PBEsol run on manganese aluminum gallium germanide (Mn2AlGaGe2) (space group Imma, No. 74), without spin polarization finished: computed bandgap = 0.0 eV
HSE06 run on Ba2LaTaO6 (space group R-3), +0.75% uniaxial strain along [1-100] (remark: doubtful: the cells may differ in a second way, such as a distortion that only some of them made, so their differences needn't come from the stated change) finished: computed bandgap = 5.1 eV
r2SCAN run on uranium rhodium carbide (U2RhC2) (space group I4/mmm, No. 139) finished: computed bandgap = 0.0 eV [experimental value: band gap = 0 eV (a metal, no gap)]
HSE06 run on W2MoPt (space group R-3m) finished: computed bandgap = 0.0 eV
PBEsol+D3(BJ) run on Bi-IV (space group Cmce, No. 64), [010] axis strained uniaxially by -3% finished: computed bandgap = 0.0 eV [experimental value: Bi (phase not stated): band gap = 0.8 eV (monolayer, planar honeycomb bonded to SiC(0001), topologically nontrivial gap)]
HSE06 run on lead selenide (Pb2Se3) (space group C2/c, No. 15) finished: computed bandgap = 0.9 eV
HSE06 run on barium manganese oxide (Ba2Mn2O5) (space group P4/mmm, No. 123) (remark: not the ground state) finished: computed bandgap = 0.0 eV
HSE06 run on lithium rhodium hydride (Li3RhH6) (space group C2/m, No. 12) finished: computed bandgap = 4.2 eV